Within RPBE, Mg$_2$GeZnO$_4$ [P2/m, monoclinic] (remark: doubtful) is found to have an electron effective mass m* of 0.61 m₀.
Ga$_2$AlPAs$_2$ [Cm, monoclinic] was studied in HSE06@PBE, where its calculated energy gap equals 2.09 eV.
the TiWNi$_4$(100) surface [C2/m, monoclinic] (11.7 Å thick layer) was studied in PBE, where its mean NN distance equals 2.541 Å, its film thickness measured between the outermost atomic centers equals 10.38 Å and its minimum nearest-neighbour distance equals 2.534 Å.
Within PBEsol, the (100) surface of ε-Ag3Sn [Pmmn] (9.6 Å film) is found to have an average DOS within approximately ±0.2 eV of the Fermi level of 0.270 states/eV per atom.
When NbNO (P21/c) is measured, the volume is 10.65 Å³/atom (diffraction). Within PBE, NbNO [I41md] is found to have an atomic volume of 13.3 Å³ per atom.
In experiments on CeCo2Si2 (I4/mmm), the volume is 15.34 Å³/atom (diffraction). CeCo2Si2 [I4/mmm] was studied in r2SCAN, where its atomic volume equals 14.9 Å³ per atom.
Within PBE+D3(BJ), LiCd [Fd$\bar{3}$m, cubic] is found to have an average DOS within approximately ±0.2 eV of the Fermi level of 0.307 states/eV per atom and a ⟨v$_F$⟩ of 10.79 10⁵ m/s.
Within HSE06, the Ga$_2$AlAs$_3$(11$\bar{2}$0) surface [P3m1, trigonal] (8.0 Å thick layer) is found to have an IP of 5.54 eV.
the ScSn$_3$(0001) surface [P6$_3$/mmc, hexagonal] (8.4 Å thick layer) was studied in PBEsol, where its calculated energy gap equals 0.00 eV.
Sn$_3$SSe$_5$ [P31m, trigonal] was studied in PET-OMat-S+D3(BJ) (machine-learned potential), where its bulk modulus equals 39 GPa.
Au substituting for Cu in Cu2Al3 [R-3m] (7.14% Au) was studied in PBE, where its average DOS within approximately ±0.4 eV of the Fermi level equals 0.323 states/eV per atom.
the InGaAlP$_3$(010) surface [Cm, monoclinic] (4.0 Å thick layer) was studied in PET-MAD-S 1.6 (machine-learned potential), where its surface energy γ equals 0.69 J/m².